Computed values

PBE, for the best-conducting or the mean polarisation predicts that Y$_{2}$NH$_{2}$ (No. 164) (wavelength: 633, thickness: 10) has an energy of the lowest-lying plasmon mode for the most conducting or the mean polarization of 13.12 eV and a photon energy at which the interband ε$_{2}$ reaches 1 for the best-conducting or the mean polarization of 0.89 eV.
r2SCAN gives YZn$_{2}$Ge$_{2}$ (No. 139) a magnetic moment of 0.00 μB per atom.
r²SCAN+rVV10 gives lithium tetrafluoroaurate (No. 84) a density ρ of 5.68 g/cm3, an energy above the convex hull of competing phases of 57 meV per atom and a cohesive energy (E$_{coh}$) of 3.37 eV per atom.
PBEsol predicts that YRh$_{2}$Si$_{2}$ (No. 139) has a resistivity ρ at 300 K of 17.3 μΩ-cm.
r2SCAN predicts that K$_{3}$NbO$_{4}$ (No. 31) has a magnetic moment of 0.00 μB per atom.
PBEsol predicts that BiRhSe (P213) has an E$_{form}$ of -0.44 eV per atom.
r2SCAN predicts that ScIrSb (No. 62) has a cell volume per atom of 19.4 Å³ per atom.
r²SCAN+rVV10 predicts that Rb$_{3}$Sn$_{2}$O$_{3}$Br (No. 164) has a density ρ of 4.44 g/cm3, an energy above the convex hull of competing phases of 7 meV per atom and a cohesive energy (E$_{coh}$) of 3.83 eV per atom.
r2SCAN predicts that ordered Rb$_{0.5}$Na$_{0.5}$MgH$_{3}$ (No. 225) has a density ρ of 2.16 g/cm3, an energy above the convex hull of competing phases of 25 meV per atom and a cohesive energy (E$_{coh}$) of 2.22 eV per atom.
r2SCAN gives LiF$_{3}$ (No. 167) an E$_{form}$ of -1.30 eV per atom.
r²SCAN, for the best-conducting or the mean polarisation gives ZrP2 (Pnma) (remark: above a zero of ε1 at 0.36 eV that is too damped to count) an energy of the lowest-lying plasmon mode for the most conducting or the mean polarization of 19.50 eV.
anisotropic Eliashberg theory in r²SCAN predicts that Cu3Au-type Pt$_{3}$Pb has an anisotropic Migdal–Eliashberg critical temperature T$_{c}$ calculated with r²SCAN of 0.0 K.
r2SCAN predicts that Mo2CuB3 (P-6m2) has a magnetic moment of 0.00 μB per atom.
r²SCAN+rVV10 gives BaSnS$_{2}$ (No. 14) (remark: without LO-TO splitting) a highest optical phonon frequency at Γ of 291 cm^-1.
r2SCAN predicts that K$_{3}$TlAl$_{4}$Te$_{8}$ (No. 9) has a cell volume per atom of 35.8 Å³ per atom.
vdW-DF3-opt2 predicts that 2H-tantalum disulfide has a cell volume per atom of 18.9 Å³ per atom. Experimentally, it has a volume of 19.18 Å³/atom (diffraction).
HSE06 predicts that Pb2(PF6)F3 (P321) has a computed E$_{g}$ (direct) of 6.94 eV.
r²SCAN+rVV10 gives bismuth tellurochloride (No. 186) an E$_{form}$ of -0.72 eV per atom. As measured, BiTeCl (P63mc) has a formation enthalpy of -165.2 kJ/mol (298 K, from decomposition vapour pressure data).
r²SCAN+rVV10 predicts that Tl$_{2}$CdSiTe$_{4}$ (No. 121) has a lowest zone-center optical phonon frequency of 26 cm^-1 and a maximum zone-center phonon frequency with LO-TO splitting of 347 cm^-1.
HSE06 gives CaHgO$_{2}$ (No. 166) a cell volume per atom of 17.5 Å³ per atom.
PBEsol predicts that CaB3C3 (P-62m) has an E$_{form}$ of -0.12 eV per atom.
r²SCAN+rVV10 gives Na$_{7}$S$_{2}$Cl$_{3}$ (No. 156) a density ρ of 1.85 g/cm3, an energy above the convex hull of competing phases of 73 meV per atom and a cohesive energy (E$_{coh}$) of 3.14 eV per atom.
rev-vdW-DF2 predicts that thallium fluoride (No. 225) has a cell volume per atom of 22.0 Å³ per atom. Experimentally, TlF (Pma2) has a volume of 21.63 Å³/atom (diffraction).
r2SCAN gives YRuP (No. 194) a cell volume per atom of 18.8 Å³ per atom.
r2SCAN predicts that KCuZrTe$_{3}$ (No. 63) has a magnetic moment of 0.00 μB per atom.
r2SCAN predicts that Ti$_{2}$PH$_{2}$ (No. 164) has an E$_{form}$ of -0.79 eV per atom.
r2SCAN predicts that Pd$_{5}$ZnSe (No. 123) has a resistivity ρ at 300 K of 28.8 μΩ-cm.
r2SCAN predicts that LiMgPd$_{2}$ (No. 225) has a cell volume per atom of 14.4 Å³ per atom.
PBEsol predicts that Ti3Te (Pm-3m) has a magnetic moment of 0.00 μB per atom.
r2SCAN predicts that LiHgB$_{3}$O$_{6}$ (No. 14) has a high-frequency relative permittivity of 2.94, a lowest zone-center optical phonon frequency of 28 cm^-1 and a maximum zone-center phonon frequency with LO-TO splitting of 1569 cm^-1.
r²SCAN+rVV10 gives ordered LiSn$_{0.5}$Ge$_{0.5}$S$_{2}$ (No. 40) a pressure dependence of the mean index of refraction d⟨n⟩/dP of 62.25 10⁻³ per GPa, a maximum stress-optic coefficient of 65.4 per TPa, a highest AO figure of merit for longitudinal acoustic waves of 277.1 10⁻¹⁵ s³/kg and a largest Brillouin scattering figure of merit n⁷p²/ρv of 5331.1 10⁻⁹ m² s/kg.
r2SCAN predicts that ReP (No. 62) has a density ρ of 13.17 g/cm3, a cohesive energy (E$_{coh}$) of 5.79 eV per atom and an electronic DOS g(E$_{F}$) of 0.575 per eV per atom. Experiment gives ReP (phase not stated) a density of 12 g/cm³.